tetragonal Zn<sub>2</sub>HgMgTe<sub>4</sub> in P-4m2, -2.25% strain along [100], no Poisson relaxation; DFT-PBE; calculated E<sub>g</sub>^dir 0.647 eV
trigonal Cd<sub>2</sub>SSe in P3m1, -0.75% [0001] uniaxial strain; HSE06@PBE; calculated E<sub>g</sub>^dir 1.504 eV
orthorhombic NbScSr<sub>2</sub>O<sub>6</sub> in Pmm2; DFT-PBE; calculated E<sub>g</sub>^dir 1.604 eV
cubic BaZrO3 in Pm-3m, +1.5% biaxial strain in the (001) plane, other dimensions held; PBE0; calculated E<sub>g</sub>^dir 5.615 eV [experimental value: unstrained BaZrO3 (cubic perovskite, Pm-3m): smallest direct gap 5.3 eV (Gamma-Gamma)]
rhombohedral AlGaO<sub>3</sub> in R3m, -3% [1-100] uniaxial strain; r2SCAN+rVV10; calculated E<sub>g</sub>^dir 2.515 eV [experimental value: AlGaO3 (alloy, R-3c): band gap 6.45 eV (film, XPS energy-loss onset)]
monoclinic HfSn<sub>2</sub>GeSi<sub>2</sub>N<sub>8</sub> in Pm, (001) biaxial strain, ε = +1.6%; DFT-PBE; calculated E<sub>g</sub>^dir 1.685 eV
Na2SnSe3 in P-1; DFT (LDA); calculated E<sub>g</sub>^dir 0.960 eV
orthorhombic HfZrSr<sub>2</sub>O<sub>6</sub> in Pmm2, cell parameters taken from Sr<sub>2</sub>ZrTiO<sub>6</sub>; rSCAN; calculated E<sub>g</sub>^dir 4.606 eV
rock-salt ZnO in Fm-3m; PBE+D3(BJ); calculated E<sub>g</sub>^dir 2.227 eV [experimental value: ZnO (P63mc): band gap 3.4 eV (0 K)]
InAlSb2 in R3m; DFT-PBEsol; calculated E<sub>g</sub>^dir 0.448 eV
orthorhombic PbMg<sub>3</sub>F<sub>8</sub> in Cmmm; HSE06@PBE; calculated E<sub>g</sub>^dir 5.037 eV
WGeSiO6 in P2; DFT (LDA); calculated E<sub>g</sub>^dir 0.634 eV
monoclinic SnGeSi<sub>6</sub> in Cm, (010) biaxial strain, ε = +1.6%; GLLB-SC; calculated E<sub>g</sub>^dir 0.897 eV
rhombohedral Al<sub>3</sub>GaS<sub>6</sub> in R3; GW (G0W0 from PBE); calculated E<sub>g</sub>^dir 3.137 eV
trigonal PbCa<sub>2</sub>F<sub>6</sub> in P-3m1, (11-20) biaxial strain, ε = -0.5%; RPBE; calculated E<sub>g</sub>^dir 5.153 eV
Ga3PAs2 in Imm2; GW (G0W0 from PBEsol); calculated E<sub>g</sub>^dir 1.362 eV
ZrOS in P3m1; DFT (LDA); calculated E<sub>g</sub>^dir 2.041 eV
tetragonal Bi<sub>2</sub>O<sub>2</sub>Se (bismuth oxyselenide) in I4/mmm, -2.4% strain along [001], no Poisson relaxation; HSE06@PBE; calculated E<sub>g</sub>^dir 2.196 eV
Zn2STe in P3m1; DFT-HSE06; calculated E<sub>g</sub>^dir 1.316 eV
monoclinic Tl<sub>2</sub>TeO<sub>3</sub> (thallium tellurite) in C2/m; DFT-r2SCAN; calculated E<sub>g</sub>^dir 2.719 eV
rhombohedral KNbO3 in R3m, -0.8% uniaxial strain along [11-20]; HSE06@PBE; calculated E<sub>g</sub>^dir 5.025 eV
monoclinic ZnSnO<sub>2</sub> in P2<sub>1</sub>/m; DFT (LDA); calculated E<sub>g</sub>^dir 1.511 eV
Mo4S3Se5 in Pm, +1% uniaxial strain along [100]; HSE06@PBE; calculated E<sub>g</sub>^dir 1.639 eV
rhombohedral Sc<sub>2</sub>Te<sub>3</sub> (scandium(III) telluride) in R-3m; LDA (VWN) (remark: doubtful: the gap is so narrow that the bands may be crossed or inverted); calculated E<sub>g</sub>^dir 0.888 eV